tetragonal VCrIr₆ (P4/mmm); DFT (LDA); cell volume per atom: 13.3 Å³/atom
monoclinic Sc₃BiTe₅Se (P2₁/m); DFT-r2SCAN; theoretical density: 5.785 g cm⁻³; mean nearest-neighbour (NN) spacing: 2.861 Å; a-axis length: 12.24 Å; b: 4.213 Å; c-axis lattice parameter: 12.82 Å; lattice angle β of the conventional cell: 112.9 degrees
monoclinic ordered Sc₀.₂₅Ga₀.₂₅Al₀.₅N (Pm), Pm ordering, 46% unlike pairs; DFT-HSE06; calculated bandgap energy: 4.53 eV
stannite Cu2HgGeS4 (I-42m), +2% uniaxial strain along [100]; r2SCAN+D3(BJ)+SOC; cell volume per atom: 19.6 Å³/atom; vs experimental value: unstrained Cu2HgGeS4 (I-42m): volume = 19.84 Å³/atom (diffraction)
tetragonal Mo₄IrCoSi₂ (P4̄m2); DFT-PBEsol; density of states within about 0.2 eV of the Fermi energy: 0.704 states/eV per atom; electron spin polarization in an energy window around EF: 40.25 %; maximum local spin moment: 0.875 Bohr magnetons; magnetocrystalline anisotropy energy (positive for an easy axis): 0.128 meV per atom; uniaxial magnetocrystalline anisotropy constant Ku (positive for easy axis): 1.497 MJ/m³; orbital contribution to the magnetic moment of the most magnetic element: 0.022 Bohr magnetons
trigonal CdCu₇O₈ (P3m1), (0001) biaxial strain, ε = -0.5%; DFT-r2SCAN; cell volume per atom: 11.7 Å³/atom
tetragonal NaAgGaBO₄ (I4̄); DFT-PBEsol; formation energy from the elements: -1.74 eV atom⁻¹
trigonal HfCo₂NiSi₅ (P3m1), +0.8% uniaxial deformation along [0001]; DFT-r2SCAN; cell volume per atom: 13.8 Å³/atom
trigonal ordered MoVS₁.₅Te₂.₅ (P3m1); DFT-HSE06; density of states within about 0.4 eV of the Fermi energy: 0.126 states/eV per atom; electron spin polarization in an energy window around EF: -4.18 %; maximum local spin moment: 1.392 Bohr magnetons
trigonal ordered In₀.₂₅Ga₀.₇₅P₀.₂₅Sb₀.₇₅ (P3m1); DFT-r2SCAN; formation energy from the elements: -0.19 eV atom⁻¹
tetragonal RuCuAl₄ (P4/mmm), (001) biaxial strain, ε = +2.25%; DFT (LDA) (remark: doubtful); E(ε) − E(0): 7.708 meV per atom
orthorhombic Cu₂ZnTiS₄ (Pmn2₁); LAK; calculated bandgap energy: 1.19 eV
trigonal SrTiV₂O₈ (P3̄m1); DFT-r2SCAN; theoretical density: 3.452 g cm⁻³; mean nearest-neighbour (NN) spacing: 1.797 Å; a-axis length: 5.499 Å; c-axis lattice parameter: 6.712 Å; average nearest-neighbor distance at the 6-coordinate Ti site: 1.940 Å
Ni2Si (Fm-3m); DFT (LDA); formation energy from the elements: -0.41 eV atom⁻¹; vs experimental value: Ni2Si (Pnma): formation enthalpy = -33.6 kcal/mol (298 K)
tetragonal KMg₄As₃ (P4/mmm); optPBE-vdW; formation energy from the elements: -0.70 eV atom⁻¹
triclinic C₂₈H₁₂F₄N₄O₂S₂ (P1̄), at 3 GPa; PBEsol+D3; calculated Eg (direct): 0.334 eV
Ge8SiC7 (P3m1), +1.6% biaxial strain in the (0001) plane, other dimensions held; r2SCAN+rVV10; calculated bandgap energy: 0.00 eV
trigonal ZrVSnS₆ (P3m1); optPBE-vdW; maximum local spin moment: 1.157 Bohr magnetons
tetragonal Na₄UO₅ (I4/m); DFT (LDA); calculated Eg (direct): 2.213 eV
CaCdCu4O6 (Pmm2), +1% biaxial strain in the (001) plane; DFT-r2SCAN; density of states within about 0.4 eV of the Fermi energy: 0.290 states/eV per atom; E(ε) − E(0): 1.281 meV per atom; average in-plane stress (tensile positive): 1.796 GPa
tetragonal Mg₆SnAl (P4/mmm); DFT-PBEsol; density of states within about 0.2 eV of the Fermi energy: 0.423 states/eV per atom; Hill shear modulus: 23.06 GPa; Young's modulus (Voigt–Reuss–Hill average): 59.36 GPa; C11: 78.12 GPa; C12: 27.28 GPa; C13: 31.44 GPa
monoclinic Ti₂ZrMoSe₈ (P2/m); DFT-HSE06; net magnetic moment μ: 0.17 μ_B/atom
cubic Cs₂CuRhF₆ (Fm3̄m); LAK; formation energy from the elements: -2.46 eV atom⁻¹
rhombohedral Lu₂C (R3̄m); DFT-PBEsol; θD^el: 241.1 K